Computed values

Sr4GeP4 (P-43n) / DFT-HSE06 / calculated minimum direct band gap 1.75 eV
V4ZnCu3O14 (P1) / r2SCANh / calculated minimum direct band gap 2.88 eV / theoretical density 3.91 g/cm³ / signed distance to the hull of all other phases (positive above) 2 meV atom⁻¹
Sn5Te4S (R3m) / DFT-HSE06 / calculated minimum direct band gap 0.18 eV
PdCuSbS3 (P212121) / DFT-HSE06 / calculated minimum direct band gap 1.34 eV / calculated band gap with SOC 1.31 eV
HfV2O6 (Pbcn) / r2SCAN+U / calculated minimum direct band gap 0.87 eV
Sc2GeTe4 (C2/m) / DFT-HSE06 / calculated minimum direct band gap 1.56 eV / theoretical density 5.36 g/cm³ / signed distance to the hull of all other phases (positive above) 43 meV atom⁻¹
ZrCaO3 (R3c) / DFT-HSE06 / calculated minimum direct band gap 6.18 eV / calculated band gap with SOC 6.04 eV
orthorhombic SnZnN2 (Pna21) / DFT-HSE06 / calculated minimum direct band gap 1.34 eV / calculated band gap with SOC 1.34 eV
Ti2PbO5 (Pmmn) / DFT-HSE06 / calculated minimum direct band gap 4.24 eV / theoretical density 5.60 g/cm³ / signed distance to the hull of all other phases (positive above) 22 meV atom⁻¹
AlSbSe3 (Cmc21) / HSE06+D3 / calculated minimum direct band gap 2.04 eV / theoretical density 4.91 g/cm³ / signed distance to the hull of all other phases (positive above) 59 meV atom⁻¹
Zn2SnO4 (Pnma) / DFT-HSE06 / calculated minimum direct band gap 2.91 eV / theoretical density 5.04 g/cm³ / signed distance to the hull of all other phases (positive above) 167 meV atom⁻¹; vs experiment: Zn2SnO4 (spinel, Fd-3m): density 6.393 g/cm³ (X-ray density)
AgAl3As2Te2 (P-4m2) / DFT-HSE06 / calculated minimum direct band gap 1.67 eV / calculated band gap with SOC 1.51 eV / theoretical density 4.63 g/cm³ / signed distance to the hull of all other phases (positive above) 33 meV atom⁻¹
Hf2Lu2O7 (C2/m) / r2SCAN0 / calculated minimum direct band gap 7.01 eV / theoretical density 7.96 g/cm³ / signed distance to the hull of all other phases (positive above) 141 meV atom⁻¹; vs experiment: Hf2Lu2O7 (defect-fluorite, Fm-3m): density 9.95 g/cm³
clinopyroxene ZnCaGe2O6 (C2/c) / DFT-HSE06 / calculated minimum direct band gap 4.65 eV
Al2Cu2Te3S (C2) / DFT-HSE06 / calculated minimum direct band gap 2.10 eV / theoretical density 4.92 g/cm³ / signed distance to the hull of all other phases (positive above) 33 meV atom⁻¹
Bi3SbTe6 (R-3m) / HSE06+D3 / calculated minimum direct band gap 0.46 eV / theoretical density 7.92 g/cm³ / signed distance to the hull of all other phases (positive above) 2 meV atom⁻¹
Sr5P8 (C2/m) / DFT-HSE06 / calculated minimum direct band gap 1.93 eV
Pb3Zn3(TeO6)(PO4)2 (P321) / DFT-HSE06 / calculated minimum direct band gap 4.90 eV / calculated band gap with SOC 4.46 eV / theoretical density 6.35 g/cm³ / signed distance to the hull of all other phases (positive above) -28 meV atom⁻¹; vs experiment: band gap 4.9 eV (trigonal), density 6.469 g/cm³ (trigonal, X-ray density, X-ray diffraction)
chalcopyrite SnBeAs2 / HSEsol / calculated minimum direct band gap 1.43 eV / calculated band gap with SOC 1.14 eV / theoretical density 5.33 g/cm³ / signed distance to the hull of all other phases (positive above) -66 meV atom⁻¹
SrTe3O8 (C2/c) / DFT-HSE06 / calculated minimum direct band gap 4.08 eV / calculated band gap with SOC 4.00 eV / theoretical density 5.64 g/cm³ / signed distance to the hull of all other phases (positive above) -8 meV atom⁻¹
MnNiO2F2 (P2/c) / r2SCAN+U / calculated minimum direct band gap 2.34 eV
InSe3 (P1) / DFT-HSE06 / calculated minimum direct band gap 1.74 eV / theoretical density 4.54 g/cm³ / signed distance to the hull of all other phases (positive above) 50 meV atom⁻¹
GaS (R-3m) / r2SCAN+rVV10 / calculated minimum direct band gap 2.07 eV; vs experiment: GaS (3-layer polytype, R-3m): band gap 2.55 eV (film, room-temperature photoluminescence)
Zr3HfO8 (I-42m) / PBE0 / calculated minimum direct band gap 6.64 eV / calculated band gap with SOC 6.62 eV / theoretical density 7.21 g/cm³ / signed distance to the hull of all other phases (positive above) 36 meV atom⁻¹